Sn$_{2}$Ge$_{5}$Pb (space group #156) by PBEsol → DOS near E$_{F}$ (about ±0.2 eV) 0.115 states/eV per atom
Nb$_{2}$CuAl (space group #47), +1% biaxial strain in the (001) plane by PBEsol → DOS near E$_{F}$ (about ±0.2 eV) 0.674 states/eV per atom, mean Fermi speed 3.772 10⁵ m/s, energy relative to the unstrained structure 2.121 meV per atom, direction-averaged in-plane stress σ$_{ip}$ (positive for tension) 2.254 GPa
rock-salt HfN (space group #225) by rev-vdW-DF2 → DOS near E$_{F}$ (about ±0.2 eV) 0.306 states/eV per atom, mean Fermi speed 10.83 10⁵ m/s
Pt (space group #225) by PBEsol → DOS near E$_{F}$ (about ±0.2 eV) 1.780 states/eV per atom, mean Fermi speed 4.393 10⁵ m/s, G$_{VRH}$ 66.73 GPa, Young's modulus E in the Hill approximation 186.0 GPa, elastic stiffness coefficient c$_{11}$ 362.4 GPa, elastic stiffness coefficient c$_{12}$ 257.8 GPa [experiment: shear modulus = 64 GPa (approximate, sample dependent), Young's modulus = 168 GPa (fcc), C11 = 346.7 GPa (fcc, 298 K), C12 = 251 GPa (cubic, single crystal, 298 K)]
HfTa$_{2}$N$_{3}$ (space group #164) by PBE → DOS near E$_{F}$ (about ±0.2 eV) 0.368 states/eV per atom
Sc$_{2}$Al$_{2}$As$_{3}$N (space group #139) by PBEsol → DOS near E$_{F}$ (about ±0.2 eV) 0.169 states/eV per atom, G$_{VRH}$ 59.73 GPa, Young's modulus E in the Hill approximation 149.8 GPa, elastic stiffness coefficient c$_{11}$ 214.8 GPa, elastic stiffness coefficient c$_{12}$ 52.39 GPa, elastic stiffness coefficient c$_{13}$ 42.95 GPa
wilkmanite (Ni$_{3}$Se$_{4}$) (space group #12), +4.5% biaxial strain in the (010) plane, other dimensions held by BLYP → DOS near E$_{F}$ (about ±0.2 eV) 0.795 states/eV per atom, energy relative to the unstrained structure 30.66 meV per atom, direction-averaged in-plane stress σ$_{ip}$ (positive for tension) 4.851 GPa
CGe$_{2}$Si$_{7}$ (space group #160) by GFN1-xTB (tight binding) → DOS near E$_{F}$ (about ±0.2 eV) 0.070 states/eV per atom
Fe2B (space group I4/mcm) by PBE → DOS near E$_{F}$ (about ±0.2 eV) 0.861 states/eV per atom, spin polarization P close to the Fermi level -4.12 %, largest atomic spin magnetic moment 1.570 μB [experiment: ordered moment = 1.9 μB (tetragonal CuAl2-type, for Fe)]
Co$_{2}$GaAl (space group #123), +3% uniaxial strain along [110], other dimensions held by LDA → DOS near E$_{F}$ (about ±0.2 eV) 0.546 states/eV per atom, mean Fermi speed 2.516 10⁵ m/s
AuGaSbCl (space group #160), at 1.5 GPa by r²SCAN → DOS near E$_{F}$ (about ±0.2 eV) 0.417 states/eV per atom, mean Fermi speed 6.427 10⁵ m/s
LuFeCrO$_{4}$ (space group #160), +3.6% uniaxial strain along [0001] by PBE → DOS near E$_{F}$ (about ±0.2 eV) 0.680 states/eV per atom, spin polarization P close to the Fermi level -60.92 %, largest atomic spin magnetic moment 3.685 μB, uniaxial stress σ (positive in tension) 5.568 GPa